[SCAN] CsKO8BrCl (space group R3m): median energy of the optical transitions = 12.11 eV
[PBEsol] TaW3Pt2 (space group Cmmm): elastic Debye temperature = 266.0 K
[PBEsol+D3] LuTeF (space group Cmcm, no. 63) (remark: doubtful: it includes the strain energy of another functional's geometry): formation energy = -2.48 eV/atom
[r²SCAN+rVV10] Ti3Ag (space group Pm-3m, no. 221): formation energy = 0.11 eV/atom
[r2SCAN] Pd4Cu3Sn2 (space group C2/m), +2% biaxial strain in the (100) plane, other dimensions held (remark: doubtful): energy relative to the unstrained cell = 12.15 meV/atom
[PBEsol] CoNiAgSb4 (space group C2/m, no. 12), biaxially strained by -0.5% in the (010) plane: density of states within about 0.4 eV of the Fermi level = 0.531 states/eV per atom, energy relative to the unstrained cell = 0.290 meV/atom, mean in-plane stress, positive in tension = -0.505 GPa
[PET-OMAD-S (machine-learned potential)] TiCr2 (space group Fd-3m, no. 227), -2.4% [111] uniaxial strain: volume = 12.9 Å³/atom; vs experimental value: unstrained TiCr2 (P63/mmc): volume 14.05 Å³/atom (diffraction)
[HSE06] MgCu2SiSe4 (space group Pmn21, no. 31): calculated smallest direct gap = 2.132 eV
[HSEsol] Gd2Cu2S5 (space group P42/m, no. 84): net magnetic moment = 1.41 μB/atom
[PET-MAD-S 1.6 (machine-learned potential)] Al5N3PAs (space group Imm2, no. 44): shear modulus (Hill average) = 65.77 GPa, Young's modulus (Hill average) = 171.1 GPa, Poisson's ratio (Hill average) = 0.301, Vickers hardness (empirical estimate) = 9.931 GPa, longitudinal speed of sound in a polycrystal = 8.324 km/s, transverse speed of sound in a polycrystal = 4.445 km/s
[r2SCAN] CaB2Se4 (space group Cccm, no. 66) (remark: doubtful): hole mass (harmonic mean over directions) = 0.532 m_e
[r2SCAN] BaPbSn2O6 (space group Amm2), -1% biaxial strain in the (001) plane: energy relative to the unstrained cell = 2.547 meV/atom, mean in-plane stress, positive in tension = -2.617 GPa